In31WP32 [P-43m] by r²SCAN+rVV10 => theoretical VBM–CBM gap 0.12 eV
Mo3InS3 [P63/m] by r²SCAN+rVV10 => magnetic moment 0.00 μ_B/atom
brownmillerite In2Ba2O5, oxygen interstitial (O_i) by r²SCAN, against HSE06's band edges => deepest defect transition level, from the nearer of the VBM and CBM 0.96 eV
ZnCd4O5 [I4/m] by hybrid DFT (HSE06) => ΔEf -1.08 eV/atom
Sr2La8Si5CO26 [P1], (100) surface by DFT (r2SCAN) => surface energy per unit area 0.94 J m-2
SnCu5La [Pnma], (011) surface plane by RPBE => hydrogen adsorption energy calculated with the RPBE functional -0.30 eV
Hg8Cd7MoTe8S8 [P1] by r²SCAN+rVV10 => density 6.61 g/cm3, cohesion energy 2.36 eV/atom
HfU3N4 [P2/c] by DFT (r2SCAN) => atomic volume 13.8 Å^3/atom
Ti4CdN3 [P63/mmc], neutral nitrogen monovacancy (V_N), N-rich by DFT (r2SCAN) => formation energy E_f 3.17 eV
Mg2Ca2As2O [I4/mmm], (001) surface plane by r²SCAN+rVV10 => ionization potential (IP) 3.32 eV
AgHf2N [P63/mmc] by DFT (r2SCAN) => bulk modulus K 156 GPa
Co2NbSe2 [Pnma] by r²SCAN+rVV10 => magnetic moment 0.00 μ_B/atom
Sc6AsS5 [C2/m] by DFT (r2SCAN) => atomic volume 18.2 Å^3/atom
Sn2CaP2 [P63/mmc] by a fit to the RPA's screening (on r²SCAN's bands) => inverse screening length μ 1.15 Å⁻¹
Cu4EuP3 [P4/mmm] by r²SCAN+rVV10 => atomic volume 14.7 Å^3/atom [measured: volume 15.31 Å³/atom (293 K, diffraction)]
Bi11In20OsSe48 [P1] by r²SCAN+rVV10 => atomic volume 28.2 Å^3/atom